DFT results

Ga4TeSe2S (P3m1), +3% biaxial strain in the (0001) plane
functional: DFT-HSE06
remark: doubtful: the step to a band edge, which was taken from another method's bands, may not hold here
computed energy gap: 0.7 eV

NaPO₃ (sodium metaphosphate) (R3̄c, no. 167), -1.5% (0001) biaxial strain
functional: DFT-r2SCAN
volume: 13 Å^3/atom
measured: unstrained NaPO3 (P21/c): volume = 13.12 Å³/atom (diffraction)

Hg₂SSe (P3m1, no. 156)
functional: Stillinger-Weber (force field)
volume: 27 Å^3/atom

tungsten molybdenum selenide (W₃MoSe₈) (P6̄m2, no. 187), -0.5% (0001) biaxial strain
functional: GFN1-xTB (tight binding)
hole effective mass (harmonic mean over directions): 0.830 mₑ
E_strained − E_unstrained: 0.538 meV atom⁻¹
average in-plane normal stress (+ tensile, − compressive): -0.932 GPa